[DFT-r2SCAN] tetragonal TbPdCuP2 (space group I-4m2) (remark: 4f levels left out): calculated bandgap = 0.00 eV
[phonons alone in r2SCAN, at 300 K] hexagonal YAuSi (space group P-6m2): electron MFP at 300 K from r²SCAN = 5.6 nm
[DFT-r2SCAN] hexagonal BeNiN (space group P-6m2): net magnetization = 0.31 μB/atom
[anisotropic Eliashberg theory in PBEsol] monoclinic TiNb3CuGe (space group C2): superconducting transition temperature from anisotropic Eliashberg theory = 0.4 K
[isotropic Eliashberg theory in PBEsol] Heusler MgNi2Sn: isotropic Migdal–Eliashberg critical temperature = 0.0 K
[r2SCAN+rVV10] tetragonal CsRh2As2 (space group I4/mmm): volume per atom = 23.4 Å3/atom
[r2SCAN+rVV10] rhombohedral TlAcTe2 (space group R-3m): density = 7.18 g/cm3, energy above the convex hull of competing phases = 23 meV atom⁻¹, energy of cohesion = 4.13 eV/atom
[DFT-PBEsol] LiZnGa (space group Imm2): formation enthalpy = -0.19 eV/atom
[DFT-PBEsol] fluorite-type cobalt disilicide (space group Fm-3m): net magnetization = 0.00 μB/atom
[the Bethe-Salpeter equation (on r2SCAN's bands)] orthorhombic RbK2PdF5 (space group Pnma): BSE-calculated electron–hole binding energy of the lowest-lying spin-singlet exciton = 4.005 eV, energy difference ΔE between the first non-dark singlet state and the lowest singlet state = 2907 meV, energy of the lowest singlet exciton relative to the lowest triplet = 547.9 meV
[DFT-r2SCAN] tetragonal LaPtSi (space group I41md): density = 9.00 g/cm3, energy above the convex hull of competing phases = -70 meV atom⁻¹, density of states at the Fermi level = 0.64 per eV per atom
[a calculation of effective masses (r2SCAN on HSE06's structure, without spin-orbit coupling)] rhombohedral TlSbO3 (space group R-3): smallest principal effective mass of holes = 0.47 m0, highest hole effective mass in any crystal direction = 2.64 m0, splitting between the top two valence bands at the VBM = 1.17 eV, smallest vertical gap to the next band up among states near the conduction band edge = 2.33 eV, minimum energy spacing between the highest and second-highest valence bands near the band edge = 1.00 eV
[rev-vdW-DF2] HgTaS2 (space group Aem2): density = 8.43 g/cm3, density of states at the Fermi level = 0.49 per eV per atom
[DFT-r2SCAN] MgTi2O3 (space group R-3m): density = 4.94 g/cm3, energy above the convex hull of competing phases = 77 meV atom⁻¹, energy of cohesion = 6.05 eV/atom
[DFT-r2SCAN] monoclinic CaTiOF4 (space group C2/c): net magnetization = 0.00 μB/atom
[r2SCAN+rVV10] orthorhombic Rb2AgNbTe4 (space group Fddd): net magnetization = 0.00 μB/atom
[DFT-r2SCAN] Zr2MoRu (space group Fm-3m), wavelength: 633, thickness: 10: CIE 1976 a,b chroma = 0.00, integrated solar absorptance A_sol of an optically flat surface = 35 %, visible light transmission (VLT) at 10 nm film thickness = 21 %, width of the hyperbolic energy window = 0.00 eV, polarised reflectance contrast ΔR at 633 nm = 0 points, volume-normalized absorption cross-section of a small spherical particle in water, averaged over λ = 400–700 nm = 11.4 μm² per μm³
[DFT-HSE06] Pb2BiO2 (space group P21/m): calculated smallest direct gap = 0.89 eV
[r2SCAN+rVV10] monoclinic CuHfTaS5 (space group P21/m): electron band mass = 0.57 m0
[DFT-r2SCAN] monoclinic sodium hydroxide (space group P21): net magnetization = 0.00 μB/atom
[DFT-r2SCAN] cubic NaSbSe2 (space group Fd-3m) (remark: without LO-TO splitting): ω_max(Γ) = 186 cm⁻¹
[DFT-r2SCAN] cubic Na6MgCH4Cl8 (space group F-43m): formation enthalpy = -1.61 eV/atom
[r2SCAN+rVV10] layered hexagonal aluminum nitride: net magnetization = 0.00 μB/atom
[DFT-r2SCAN] cubic PtSnTe (space group P213): net magnetization = 0.00 μB/atom
[r2SCAN+rVV10] tetragonal TlFeS2 (space group P42/mmc): maximum magnetic moment on an individual atom = 3.36 μ_B, magnetization = 0.00 T, E(lowest non-FM order) − E(FM) = -503 meV per magnetic atom [expt.: TlFeS2 (C2/m): ordered moment 1.85 μB (powder, for Fe, neutron diffraction)]
[at 0 K, r2SCAN] cubic FrBaRhH6 (space group F-43m): largest clamped electro-optic coefficient = 9.98 pm/V, constant-strain EO figure of merit n³r in the most favorable direction = 64.8 pm/V, maximum ratio of clamped n³r to the dielectric constant in the field direction = 5.83 pm/V
[DFT-r2SCAN] tetragonal TlCu2Se2 (space group I4/mmm): λ⟨ω²⟩ (r2SCAN) = 49 meV², logarithmic average phonon frequency ω_log in r2SCAN = 9.1 meV
[DFT-r2SCAN] BaAu2Se2 (space group I41/amd) (remark: without LO-TO splitting): ω_max(Γ) = 237 cm⁻¹
[a thermal average over PBEsol's bands (fitted to HSE06's)] tetragonal cadmium orthosilicate (space group I-42m), carriers: electrons: n-type conductivity effective mass from HSE06 bands = 0.375 m0
[DFT-r2SCAN] tetragonal SrPd2Ga2 (space group I4/mmm): average interband ε2 from 800 to 2500 nm = 27.0, volume-normalized absorption cross-section of a small spherical particle in water, averaged over λ = 700–1350 nm = 4.7 μm² per μm³, volume-normalized absorption cross-section of a small spherical particle in water, averaged over λ = 400–700 nm = 36.3 μm² per μm³
[HSE06, on the structure from r2SCAN, of the electrons alone, at long wavelengths] rhombohedral cadmium cyanamide (space group R-3m): HSE06-calculated refractive-index anisotropy Δn = 0.631, n (HSE06) = 1.997
[G0W0 from r2SCAN, before the exciton] β-gallium(II) sulfide: calculated G0W0 band gap without excitonic effects = 3.03 eV